PBE+D3(BJ) run on InB₃P₂Sb₂ [R3m], (112̄0) face, 9.3 Å film (remark: doubtful: it includes the strain energy of another functional's geometry) finished: surface energy γ = 0.9 J/m^2
PBE run on Bi₃Fe₂NiS₈ [R3m] (remark: doubtful) finished: net magnetization = 0.5 μB per atom
WC run on ordered Sc₀.₂₅In₀.₂₅Al₀.₅N [I4̄], Zr_Sc, 1 in 4 finished: calculated maximum gap around the Fermi energy = 2.546 eV, calculated energy separation between the highest filled and lowest empty states = 0.000 eV
PET-MAD-S 1.6 (machine-learned potential) run on ordered In₀.₇₅Ga₀.₂₅As₀.₅Sb₀.₅ [Fmm2] finished: isotropic aggregate VP = 3.862 km/s, polycrystalline transverse sound velocity = 2.111 km/s, Debye temperature ΘD from the average sound velocity = 225.5 K
PBE run on CoAgAl4 [R-3m], (11-20) surface, 4.1 Å film (remark: doubtful) finished: density of states N(E) averaged over approximately EF ± 0.2 eV = 0.531 states/eV per atom
EAM (force field) run on Ta₂W₂Mo [Fmm2] finished: B0 = 250 GPa
LDA run on LaScBi₂Al₄O₁₂ [P4̄2m] finished: hole effective mass (harmonic mean over directions) = 2.491 m_0
PBEsol run on CdSb (cadmium monoantimonide) [Pbca], (001) face, 17.1 Å film finished: nearest-neighbor distance averaged over all atoms = 2.787 angstrom, film thickness measured between the outermost atomic centers = 14.97 angstrom, minimum interatomic distance = 2.749 angstrom
PBE run on Mg4ZnO5 [R-3m], Cu substituting for Zn, 1 in 4 finished: total magnetization of the cell = 1 μB, maximum local spin moment = 0.613 μB
PBEsol run on Ga₃Al₃P₂As₄ [P3m1], Mg_Al (next to 1 As and 3 P), 1 in 9 (remark: doubtful) finished: calculated maximum gap around the Fermi energy = 0.848 eV
HSE06 run on SrCeO3 [P3m1] finished: calculated energy gap = 3.5 eV
PBEsol run on LiAlS₂ (lithium aluminum disulfide) [R3m], (112̄0) face, 9.4 Å film finished: nearest-neighbor distance averaged over all atoms = 2.228 angstrom, film thickness measured between the outermost atomic centers = 8.479 angstrom, minimum interatomic distance = 2.108 angstrom
r²SCAN run on Ti₂CN [Cmmm], (010) face, 17.0 Å film finished: nearest-neighbor distance averaged over all atoms = 2.096 angstrom, film thickness measured between the outermost atomic centers = 15.10 angstrom, minimum interatomic distance = 1.998 angstrom
PET-OMat-S (machine-learned potential) run on ordered Zn₀.₅Cd₀.₅Te [P4̄m2] finished: B0 = 38 GPa
vdW-DF-C09 run on FeNi [P6̄m2], (112̄0) face, 8.8 Å film (remark: doubtful: it includes the strain energy of another functional's geometry) finished: surface energy γ = 3.1 J/m^2
LDA run on ScInN2 [Pmmn] finished: one-third of the trace of the high-frequency dielectric tensor = 9.115, n∞ (orientational average) = 3.019
PBEsol run on NiTi₂ [Fm3̄m] finished: ΔEf = 0.1 eV/atom [observed: NiTi2 (Fd-3m): formation enthalpy -80.4 kJ/mol (298 K)]
PBEsol run on Fe₃Ga [P4/mmm], Al_Ga, under -0.75% of biaxial strain in the (001) plane, 1 in 8 finished: substitution energy = -0.2 eV
PET-OMat-S (machine-learned potential) run on chalcopyrite CuGaSe2 [I-42d] finished: V/N = 23 Å³/atom [observed: volume 21.76 Å³/atom (293 K, diffraction)]
PW91 run on ordered In₀.₅Ga₀.₅P₀.₅Sb₀.₅ [R3m], (112̄0) face, 6.3 Å film (remark: doubtful: the gap is so narrow that the bands may be crossed or inverted) finished: calculated direct gap Eg,dir = 0.229 eV
PBE+D3(BJ) run on ordered InGa₀.₅Al₀.₅O₃ [R3] finished: V/N = 11 Å³/atom
PBEsol run on ScB₂ (scandium diboride), film with its surfaces parallel to the (112̄0) planes, about 8 Å thick, with Zr for the outermost Sc finished: density of states N(E) averaged over approximately EF ± 0.2 eV = 0.460 states/eV per atom
r²SCAN run on Heusler ScCu2In [Fm-3m], (110) surface, 4.5 Å film finished: density of states N(E) averaged over approximately EF ± 0.2 eV = 0.703 states/eV per atom
PBEsol run on TaW₂Mo [Cmm2], (010) face, 6.8 Å film finished: vacuum work function = 4.8 eV